Simulation summary

## ordered AlAs₀.₅Sb₀.₅ in R3m, No. 160, (112̄0) surface, 10.5 Å film
PBEsol results
surface energy per unit area: 0.64 J/m²

## titanium dioxide in P6₂22, No. 180, neutral vacant oxygen site (VO), 27-atom cell
GFN1-xTB (tight binding) results
calculated maximum gap around the Fermi energy: 1.494 eV
calculated E_gap (HOMO-LUMO): 1.440 eV
experimental value: undoped TiO2 (anatase, I41/amd): band gap = 3.2 eV

## Al1 Mg1 O5 P1 in P2₁/c, No. 14
r2SCAN results
E_f: -2.95 eV atom⁻¹
experimental value: Al1 Mg1 O5 P1 (phase not stated): formation enthalpy = -2394 kJ/mol

## lithium oxychloride in Pm3̄m, No. 221
HSE06@PBE results
calculated maximum gap around the Fermi energy: 6.494 eV
calculated E_gap (HOMO-LUMO): 6.494 eV

## cesium magnesium chloride in P6₃/mmc, No. 194, (101̄0) surface, 18.7 Å film
PBE0@PBE results
electron affinity: 0.44 eV

## Al1 In1 O3 in P6₃/mmc, No. 194, (101̄0) surface, 11.3 Å film
MACE-MPA-0 (machine-learned potential) results
surface energy per unit area: 0.91 J/m²

## La2Ni8AlGa in P-6m2
PBEsol results
B0: 141 GPa

## RuCu2Al6 in P-3m1
PET-MAD-S 1.6 (machine-learned potential) results
wavenumber of the lowest-lying optical phonon at the Brillouin zone centre (negative if imaginary): 90.93 cm-1

## La1 Pb3 in P4/mmm, No. 123, neutral vacant lanthanum site (VLa), under +1% of biaxial strain in the (001) plane, 32-atom cell, La-rich
LDA results
remark: doubtful: it includes the strain energy of another functional's geometry
E_f: 2.53 eV

## RbC8 in P6/mmm
PET-MAD-S 1.6 (machine-learned potential) results
wavenumber of the lowest-lying optical phonon at the Brillouin zone centre (negative if imaginary): 58.77 cm-1

## Al2 Cu1 O2 S2 in Imma, No. 74
PBEsol results
electronic density of states near the Fermi level (within about 0.4 eV): 0.268 states/eV per atom

## Si11 Sn1 in P1, No. 1
GFN1-xTB (tight binding) results
atomic volume: 22.6 Å3/atom